Simulation summary

Crystal	Symmetry	Method	Remark	Result	experiment
RuMoP	P6̄2m	DFT-PBEsol	-	formation energy per atom -0.30 eV atom⁻¹	-
high quartz (silicon(IV) oxide)	-	PET-MAD-S 1.6 (machine-learned potential)	-	atomic volume 13.7 Å³/atom	volume = 13.23 Å³/atom (diffraction)
CsRbLi₄Cl₆	C2/m	rVV10	-	calculated band gap 4.86 eV	-
Nb	Fm-3m	CHGNet 0.3.0 (machine-learned potential)	doubtful: the cell is unstable against strain in DFT	C11 135.6 GPa; C12 149.1 GPa; C44 27.89 GPa	-